12R-Rb2LiFeF6: theory against experiment

Volume
- calculated, r2SCAN+U: 14.25 Å³/atom
- measured: 14.37 Å³/atom (diffraction)